According to DD-r²SCANH with spin-orbit coupling, monoclinic LiCd2InS4 in #8 has a computed energy gap of 2.97 eV.
At the hybrid DFT (HSE06) level, trigonal HfSeS in #156 shows a computed energy gap of 1.47 eV.
According to hybrid DFT (HSE06), orthorhombic NaAs in #19 has a computed energy gap of 1.14 eV.
At the r²SCANh level, monoclinic ordered Sr0.2Ca0.8O in #12 shows a computed energy gap of 4.95 eV.
At the r²SCAN+D4 level, tetragonal Zr3Se in #86 shows a computed energy gap of 0.00 eV.
According to r²SCAN+rVV10, Cu2ZnSnTe2Se2 in P1 has a computed energy gap of 0.20 eV.
According to hybrid DFT (HSE06), chalcopyrite CdSiAs2 has a computed energy gap of 1.44 eV. When CdSiAs2 (I-42d) is measured, the band gap is 1.6 eV.
At the r²SCAN+U level, monoclinic WO2F in #15 shows a computed energy gap of 0.51 eV.
According to DFT (r2SCAN), monoclinic YCuW2O8 in #13 has a computed energy gap of 1.11 eV.
According to evGW0, Mg2Ga2SeS4 in P-3m1 has a computed energy gap of 2.37 eV.
At the DD-RSH-CAM with spin-orbit coupling level, tetragonal Ti2SnO6 in #136 shows a computed energy gap of 4.22 eV.
According to DD-RSH-CAM, Na3AlF6 in P21/c has a computed energy gap of 14.62 eV.
According to r²SCAN+rVV10, Rb2MgGeTe4 in I-42m has a computed energy gap of 1.07 eV.
At the DFT (r2SCAN) level, rhombohedral DyGa3 in #166 (remark: 4f levels left out) shows a computed energy gap of 0.00 eV.
According to PBE0, Sr3GeO in Pnma has a computed energy gap of 1.31 eV.
At the r²SCAN+rVV10 level, cubic Li2HgBi in #225 shows a computed energy gap of 0.00 eV.
According to hybrid DFT (HSE06), macedonite (PbTiO3) has a computed energy gap of 2.92 eV.
At the r²SCANh level, rhombohedral Ba3ZnO4 in #167 shows a computed energy gap of 3.28 eV.
At the HSEsol level, monoclinic Na4SnO3 in #9 shows a computed energy gap of 2.59 eV.
According to hybrid DFT (HSE06), tetragonal Mg2SnGeP4 in #82 has a computed energy gap of 2.27 eV.
According to DD-r²SCANH with spin-orbit coupling, tetragonal Cu4TiTe4 in #121 has a computed energy gap of 1.41 eV.
According to rev-vdW-DF2, orthorhombic GeS in #62 has a computed energy gap of 1.10 eV. As measured, GeS (Pnma) has a band gap of 1.6 eV.
According to hybrid DFT (HSE06), K2V3O8 in P4bm has a computed energy gap of 2.88 eV. When K2V3O8 (P4bm) is measured, the optical gap is 0.5 eV (in the basal plane, ab-plane reflectance with Kramers-Kronig analysis).
According to DD-r²SCANH with spin-orbit coupling, monoclinic Ag2CdSiSe2S2 in #5 has a computed energy gap of 2.01 eV.
At the DFT (r2SCAN) level, tetragonal MgHgSn2P4 in #82 shows a computed energy gap of 0.95 eV.
At the DD-RSH-CAM with spin-orbit coupling level, tetragonal AgGa5S8 in #111 shows a computed energy gap of 2.89 eV.
At the DD-r²SCANH with spin-orbit coupling level, half-Heusler TiPdSn shows a computed energy gap of 0.71 eV.
According to DD-r²SCANH with spin-orbit coupling, Sr2SiS4 in P21/m has a computed energy gap of 4.82 eV. In experiments on it, the band gap is 4.35 eV (monoclinic P21/m, powder, diffuse reflectance).
According to hybrid DFT (HSE06), DyTiSbO6 in Pna21 (remark: 4f levels left out) has a computed energy gap of 4.44 eV.
At the DFT (r2SCAN) level, CaAg4Ga2 in P42/mnm shows a computed energy gap of 0.00 eV.
At the DD-r²SCANH with spin-orbit coupling level, tetragonal SrWO4 shows a computed energy gap of 7.53 eV.
According to DFT (r2SCAN), orthorhombic Ti3Mo2Si3 in #38 (nonmagnetic calculation) has a computed energy gap of 0.00 eV.